GFN1-xTB (tight binding) gives InN a volume of 17.4 Å³ per atom. In the lab, it shows a volume of 15.39 Å³/atom (diffraction).
DFT-PBEsol gives body-centered cubic Li a volume of 19.7 Å³ per atom. When Li (Im-3m) is measured, the volume is 21.61 Å³/atom (293 K, diffraction).
PET-OMAD-S (machine-learned potential) gives Nb<sub>2</sub>Cr<sub>2</sub>CN (P4mm) (-1.5% biaxial strain in the (001) plane) a volume of 10.9 Å³ per atom.
DFT-PBE predicts that ordered Hf<sub>0.5</sub>Ti<sub>0.5</sub>Si (P2<sub>1</sub>/m) has a volume of 16.1 Å³ per atom.
DFT-PBE gives NaCl-type BaSe (at 0.5 GPa) a volume of 36.6 Å³ per atom. Experimentally, BaSe (Fm-3m) at ambient pressure has a volume of 35.94 Å³/atom (diffraction).
DFT-PBEsol predicts that KMgP (P4/nmm) has a volume of 24.5 Å³ per atom.
DFT-PBE gives Mn<sub>5</sub>Pt<sub>2</sub>Pd<sub>3</sub> (P2/m) (+1.2% biaxial strain in the (010) plane) a volume of 15.4 Å³ per atom.
DFT-PBE gives K<sub>2</sub>TaNbO<sub>6</sub> (R3m) (at 6 GPa) a volume of 12.7 Å³ per atom.
CHGNet 0.3.0 (machine-learned potential) gives W<sub>3</sub>O<sub>8</sub> (Cmmm) (-0.75% biaxial strain in the (001) plane) a volume of 12.0 Å³ per atom.
PBE+D3(BJ) predicts that ordered AlSe<sub>0.25</sub>S<sub>0.75</sub> (P-3m1) (P-3m1 order with 17% unlike pairs) has a volume of 22.2 Å³ per atom.
DFT-PBEsol predicts that Fe<sub>3</sub>Co<sub>2</sub>Pt<sub>7</sub> (P-4m2) has a volume of 13.6 Å³ per atom.
DFT-PBE predicts that V<sub>2</sub>CO (R-3m) (-1% biaxial strain in the (0001) plane) has a volume of 9.2 Å³ per atom.
DFT-PBE predicts that Ni3GeSi2 (Pmm2) has a volume of 12.3 Å³ per atom.
DFT-PBEsol predicts that TaN (P-62m) has a volume of 11.2 Å³ per atom. When it is measured, the volume is 11.34 Å³/atom (diffraction).
DFT-PBEsol predicts that PtPdSi2 (Pmc21) (+2% uniaxial strain along [001]) has a volume of 14.9 Å³ per atom.
DFT-PBEsol predicts that Zr<sub>2</sub>N<sub>2</sub>O (C2/m) has a volume of 12.0 Å³ per atom.
PET-OMAD-S+D3(BJ) (machine-learned potential) predicts that ordered W<sub>0.25</sub>Mo<sub>0.75</sub>S<sub>2</sub> (Cm) (-1% uniaxial strain along [010]) has a volume of 16.2 Å³ per atom.
DFT-PBEsol predicts that SnHg3S3Te (Pmm2) has a volume of 22.9 Å³ per atom.
rev-vdW-DF2 gives GaBAsP (R3m) a volume of 17.1 Å³ per atom.
SevenNet-l3i5+D3(BJ) (machine-learned potential) predicts that AuTeI (P21/c) (remark: doubtful: it relaxed to a cell whose proportions differ from the given one's by over 8%) has a volume of 30.1 Å³ per atom. Experimentally, it has a volume of 32.36 Å³/atom (diffraction).
DFT-PBE gives beta-Ge<sub>3</sub>N<sub>4</sub> a volume of 12.9 Å³ per atom.
DFT (LDA) gives 4H-Ag (started as P63/mmc) a volume of 16.3 Å³ per atom. Measurements on Ag (P63/mmc) find a volume of 18.04 Å³/atom (diffraction).
PET-OMat-S (machine-learned potential) predicts that HfTiZr2O8 (I-42m) (-1.5% biaxial strain in the (110) plane) has a volume of 11.1 Å³ per atom.
PET-OMat-S (machine-learned potential) predicts that Cu (Fm-3m) has a volume of 11.8 Å³ per atom. In experiments on it, the volume is 11.50 Å³/atom (diffraction).
PET-OMat-S (machine-learned potential) predicts that Fe<sub>2</sub>Co<sub>5</sub> (I4/mmm) (-1% biaxial strain in the (001) plane) has a volume of 11.0 Å³ per atom.
MACE-MPA-0 (machine-learned potential) predicts that YScInN3 (I4mm) (-3% biaxial strain in the (100) plane) has a volume of 12.7 Å³ per atom.
rigid-ion Morse (force field) predicts that ordered Sn<sub>0.5</sub>Si<sub>0.5</sub>O<sub>2</sub> (Cmmm) (at 5 GPa) has a volume of 9.9 Å³ per atom.
DFT-PBEsol gives CsTaS3 (P63mc) (+2% biaxial strain in the (0001) plane) a volume of 28.0 Å³ per atom.
PET-OMAD-S (machine-learned potential) gives TlLaAsCl (R3m) a volume of 31.0 Å³ per atom.
RPBE gives FeIr<sub>2</sub>Ni (P4/mmm) (remark: not the ground state) a volume of 13.2 Å³ per atom.
MACE-MPA-0 (machine-learned potential) gives ordered CuS<sub>0.6</sub>Se<sub>0.4</sub> (R3m) a volume of 19.2 Å³ per atom.
DFT-PBEsol predicts that ordered ZnS<sub>0.5</sub>Te<sub>0.5</sub> (R3m) (+1.5% uniaxial strain along [0001]) has a volume of 24.2 Å³ per atom.